Computed values

CoIrNi2Cu4 (Pm) (1 + 1 superlattice) was studied in DFT (r2SCAN) (remark: doubtful: it includes the strain energy of another functional's geometry), where its formation energy per atom equals 0.06 eV atom⁻¹. Within PBE0@PBE, Al2GaInN4 (P3m1) (superlattice period 1 + 1) is found to have a calculated E_g of 3.18 eV. Within DFT (PBEsol), Ba2F2BrCl (P4mm) (1 + 1 superlattice) is found to have an average electron effective mass of 0.53 m0. Within DFT (PBE), TiGeSi (F222) is found to have a density of electronic states g(E) within roughly 0.4 eV on either side of the Fermi level of 0.369 states/eV per atom. Within DFT (LDA), a 2D form of HgGeSe2 (2L, parallel orientation, Se eclipsing Se) (remark: doubtful: the gap is so narrow that the bands may be crossed or inverted) is found to have a calculated minimum vertical band gap of 0.159 eV. ordered InP0.5Sb0.5 (P-4m2) was studied in DFT (PBEsol), where its formation energy per atom equals -0.09 eV atom⁻¹. Within DFT (r2SCAN), ordered Ge0.75Sn0.25 (P3m1) is found to have a formation energy per atom of 0.07 eV atom⁻¹. Within DFT (LDA), AlAsS2Se2 (P-4) is found to have an average electron effective mass of 0.69 m0. A 2D form of ZrS2 was studied in r2SCAN+rVV10, where its calculated E_g equals 1.41 eV. Within r2SCAN+D3(BJ), WGe2 (I4/mmm) is found to have a calculated E_g of 0.00 eV. Within DFT (LDA), PdNiSe4 (P2/m) is found to have a density of electronic states g(E) within roughly 0.4 eV on either side of the Fermi level of 0.442 states/eV per atom. Within DFT (PBEsol), SnAgNi2 (Fm-3m) is found to have a lattice parameter along the a axis of 6.087 Å, a ρ_calc of 10.13 g/cc, a mean nearest-neighbor separation of 2.636 Å and a mean interatomic distance between nickel and its 8 nearest neighbouring atoms of 2.636 Å. ZrTiSe4 (P-3m1) (1 + 1 superlattice) was studied in DFT (LDA), where its density of electronic states g(E) within roughly 0.4 eV on either side of the Fermi level equals 0.287 states/eV per atom. Within PET-OMat-S (machine-learned potential), ZnAgMn6CN (P4/mmm) (superlattice period 2 + 2) is found to have an average volume per atom of 11.8 Å3/atom. Within PET-OMat-S (machine-learned potential), HfZrV4 (F-43m) (1 + 1 superlattice) is found to have a formation energy per atom of 0.03 eV atom⁻¹. Bi4Mg4SrBa (P-3m1) (superlattice period 2 + 2) was studied in HSE06@PBE, where its calculated E_g equals 1.02 eV. Within DFT (PBE), FeMnPb4Se4Te2 (P3m1) (superlattice period 1 + 1) (remark: doubtful: it includes the strain energy of another functional's geometry) is found to have a formation energy per atom of -0.28 eV atom⁻¹. Within PET-OMAD-S (machine-learned potential), IrCu (P4/nmm) (superlattice period 2 + 2) is found to have a formation energy per atom of 0.05 eV atom⁻¹. Within DFT (PBEsol), Ca4AsPO (I4mm) (1 + 1 superlattice) is found to have a formation energy per atom of -1.75 eV atom⁻¹. Within DFT (PBE), Cd2TeSe (P4/nmm) (2 + 2 superlattice) (remark: doubtful) is found to have a density of electronic states g(E) within roughly 0.4 eV on either side of the Fermi level of 0.283 states/eV per atom. Sn5PbLa2 (Pmmm) was studied in DFT (PBEsol), where its ρ_calc equals 8.313 g/cc, its mean nearest-neighbor separation equals 3.342 Å, its lattice parameter along the a axis equals 4.755 Å, its b equals 4.760 Å, its cell length c equals 9.520 Å and its mean interatomic distance between lanthanum and its 12 nearest neighbouring atoms equals 3.365 Å. In the lab, ErAu (Cmcm) shows a volume of 22.59 Å³/atom (diffraction). Within PET-OMat-S (machine-learned potential), ErAu (Cmcm) is found to have an average volume per atom of 23.3 Å3/atom. Within rSCAN, Na2Cs2TeS (P4mm) (superlattice period 1 + 1) is found to have an average electron effective mass of 0.27 m0. Within MS2, a 2D form of C (2L, parallel orientation, C eclipsing C) (remark: doubtful) is found to have a workfunction of 4.05 eV. A 2D form of GaSe (two monolayers stacked with a 180° twist, selenium above gallium) was studied in PBE+D3(BJ), where its lattice parameter along the a axis equals 3.770 Å, its mean nearest-neighbor separation equals 2.460 Å, its vertical distance between the top and bottom atoms equals 12.79 Å and its distance between the centres of the two layers equals 7.986 Å. Within DFT (LDA), 2H-MnBaO3 (P6_3/mmc) (remark: not the ground state; doubtful: it includes the strain energy of another functional's geometry) is found to have a formation energy per atom of -2.70 eV atom⁻¹. PtNiFe2B4 (Pm) (superlattice period 1 + 1) was studied in DFT (PBE), where its net magnetization equals 0.04 μ_B/atom. SrCaCo2O4 (P4/mmm) (2 + 2 superlattice) was studied in WC (remark: doubtful: it includes the strain energy of another functional's geometry), where its formation energy per atom equals -1.91 eV atom⁻¹. VScGe2 (Pmn2_1) was studied in DFT (LDA) (remark: doubtful: it includes the strain energy of another functional's geometry), where its formation energy per atom equals -0.51 eV atom⁻¹. Within DFT (PBEsol), GaAlSc2N4 (P4/mmm) (superlattice period 1 + 1) is found to have an average volume per atom of 10.2 Å3/atom. Zn2HgCdSe2Te2 (Pmm2) (superlattice period 1 + 1) was studied in DFT (PBEsol), where its formation energy per atom equals -0.41 eV atom⁻¹. TlKOSe (Pmm2) was studied in PBE+D3, where its calculated E_g equals 0.00 eV.